r2SCAN meta-GGA gives V2Cr2Al5 (Immm) (remark: doubtful) a net magnetization of 0.22 Bohr magnetons per atom.

SCAN gives La2Mo2C3 (C2/m, no. 12) an electronic DOS in a window of about ±0.2 eV centered on the Fermi energy of 0.335 states/eV per atom.

AM05+U gives CsTmO2 (R-3m, no. 166) a net magnetization of 0.50 Bohr magnetons per atom.

vdW-DF3-opt1 predicts that SrCl2 (P-3m1, no. 164) has a V/N of 30.5 Å3/atom. In experiments on SrCl2 (Fm-3m), the volume is 28.23 Å³/atom (diffraction).

r2SCAN+SOC gives Ca2AsI (P3m1) (+3.38% shear strain between [0001] and [1-100]) (remark: doubtful) a me* of 0.77 mₑ.

DFT-LDA predicts that TiPt2Al5 (P2/m, no. 10) has an electronic DOS in a window of about ±0.2 eV centered on the Fermi energy of 0.557 states/eV per atom.

DFT (PBEsol) gives In4Al2P3Sb2As (R3, no. 146) (under biaxial strain of -2.25% in the (10-10) plane) a calculated band gap Eg of 0.00 eV.

AM05 gives V2TaC2 (C2/c) an electronic DOS in a window of about ±0.2 eV centered on the Fermi energy of 0.562 states/eV per atom.

HSE06 hybrid DFT gives Cs2Rb2HgSb2 (R-3m, no. 166) (under biaxial strain of +1% in the (0001) plane) a V/N of 54.4 Å3/atom.

HSE06 hybrid DFT predicts that ScInS2 (P63/mmc, no. 194) (+1% (10-10) biaxial strain, out-of-plane dimension fixed) has a calculated direct band gap of 2.188 eV, a hole eff. mass (directional harmonic avg.) of 0.302 mₑ, a strain energy of 1.783 meV atom⁻¹ and an avg. in-plane stress (+ = tension) of 1.234 GPa.

r2SCAN meta-GGA predicts that Ce2O2Cl5 (Cmmm) has a length of lattice vector a of 8.503 Å, a b-axis lattice constant of 13.93 Å, a unit cell dimension c of 4.118 Å, a density of 3.333 g/cm^3, an average distance from each atom to its closest neighbor of 2.471 Å and a minimum first-shell distance around Cl of 2.784 Å.

DFT (PBEsol) predicts that ScAg5 (C2/m, no. 12) (under biaxial strain of +2% in the (010) plane) has a V/N of 17.4 Å3/atom.

GFN1-xTB (tight binding) predicts that InGa4P4Sb (Imm2, no. 44) (under biaxial strain of +1% in the (001) plane) has a strain energy of 1.401 meV atom⁻¹ and an avg. in-plane stress (+ = tension) of 0.928 GPa.

TASK predicts that SrCaCo4C4 (I422, no. 97) has an electronic DOS in a window of about ±0.2 eV centered on the Fermi energy of 0.499 states/eV per atom.

DFT (PBEsol) predicts that Ta3Ni4 (I4/mmm, no. 139) has a V/N of 13.5 Å3/atom.

MS-B86bl gives Ti4AsSb2Bi (P2/m) (on the lattice of Sc4AsSb2Bi) an electronic DOS in a window of about ±0.2 eV centered on the Fermi energy of 0.806 states/eV per atom.